Simulation summary

We ran N12 on ruthenium aluminide (RuAl) in P2/m and found that its volume is 14 Å³/atom. In the lab, RuAl (Pm-3m) shows a volume of 13.39 Å³/atom (diffraction). When TiSTe in C2/m is calculated with DFT-LDA, the volume is 23 Å³/atom. We ran vdW-DF-C09 on rhombohedral BTO ((101̄0)-plane biaxial strain: +2%) and found that its volume is 13 Å³/atom. As measured, unstrained BaTiO3 (R3m) has a volume of 12.85 Å³/atom (diffraction). We ran GFN1-xTB (tight binding) on InB₅P₆ in R3 and found that its volume is 14 Å³/atom.